PBEsol run on Sr2ZrPbO6 (Pmm2), at 6 GPa (remark: doubtful) finished: hole mass (harmonic mean over directions) = 1.077 m_e
PET-OMat-S (machine-learned potential) run on hexagonal chromium nickel antimonide CrNiSb (P-62m, #189) finished: shear modulus (Hill average) = 29.26 GPa, Young's modulus (Hill average) = 78.93 GPa, elastic constant C11 = 130.0 GPa, elastic constant C12 = 61.81 GPa, elastic constant C13 = 70.64 GPa, elastic constant C33 = 117.8 GPa
PBEsol run on rock-salt LaN (Fm-3m), +2% biaxial strain in the (001) plane finished: volume = 18.6 Å³ per atom [expt.: unstrained LaN (Fm-3m): volume = 18.30 Å³/atom (diffraction)]
PBE run on BaReO3 (P63/mmc) finished: volume = 15.6 Å³ per atom
LDA run on rhombohedral NiCoC2O6 (R-3, #148) finished: energy of formation = -1.36 eV per atom
PBE+U run on orthorhombic magnesium manganese aluminum oxide Mg2MnAlO5 (Ima2, #46) finished: largest spin moment on one atom = 3.870 μB
PET-OMat-S (machine-learned potential) run on trigonal magnesium silicon nitride (P3m1, #156) (remark: without LO-TO splitting) finished: top optical phonon = 1012 cm⁻¹ [expt.: MgSiN2 (wurtzite-derived orthorhombic, Pna21): highest zone-centre phonon = 1026 cm⁻¹ (powder, Raman)]
PBE run on tetragonal HfTaCSi (P4/mmm, #123) finished: energy of formation = -0.19 eV per atom
revPBE run on orthorhombic intermetallic TiW2 (Cmmm, #65), -0.75% equibiaxial strain in (001) finished: calculated band gap = 0.00 eV
PBE+U run on rhombohedral sodium lithium vanadium oxide Na3Li4VO6 (R3, #146) finished: volume = 11.3 Å³ per atom
optB86b-vdW run on monoclinic ReMoS2Se2 (Pm, #6) finished: density of states within about 0.4 eV of the Fermi level = 0.390 states/eV per atom
PET-OMat-S (machine-learned potential) run on orthorhombic SiGe7 (Pmm2, #25) finished: volume = 23.4 Å³ per atom
MACE-MPA-0 (machine-learned potential) run on Pb8Sb4OH2 (I4/mmm) finished: volume = 27.0 Å³ per atom
r2SCAN run on W3Nb3PtAg (Pmmm), on the lattice of W3Mo3PtAg finished: bulk modulus = 297 GPa
GFN1-xTB (tight binding) run on cubic metallic silver (Fm-3m, #225) finished: volume = 18.9 Å³ per atom [expt.: volume = 17.06 Å³/atom (diffraction)]
PBEsol run on wurtzite beryllium selenide, -3% equibiaxial strain in (0001) finished: lowest optical phonon at the zone centre (negative if imaginary) = 94.44 cm⁻¹, mean electronic relative permittivity = 6.229 [expt.: unstrained BeSe (F-43m): electronic permittivity = 6.1]
AM05 run on trigonal intermetallic AuCu5Sn6 (P-3m1, #164), -0.75% [0001] uniaxial strain finished: volume = 19.1 Å³ per atom
PET-OMat-S (machine-learned potential) run on orthorhombic platinum nickel silicide PtNiSi2 (Pmn21, #31) finished: volume = 13.8 Å³ per atom
PET-OMAD-S (machine-learned potential) run on rhombohedral Cd2SbCl (R-3m, #166) finished: lowest optical phonon at the zone centre (negative if imaginary) = -39.34 cm⁻¹
PBE+D3(BJ) run on monoclinic ZrMoSe2Te2 (Cm, #8), -1% [001] uniaxial strain finished: volume = 23.7 Å³ per atom
AM05 run on CrTaN2 (P4/mmm) finished: volume = 9.6 Å³ per atom
LDA run on hexagonal intermetallic Ti3Bi (P63/mmc, #194) finished: density of states within about 0.2 eV of the Fermi level = 1.510 states/eV per atom
r2SCAN run on tetragonal InGa2AsSb2 (I-4m2, #119) finished: bulk modulus = 55 GPa
SevenNet-l3i5 (machine-learned potential) run on YSc2In2N5 (Imm2) finished: bulk modulus = 168 GPa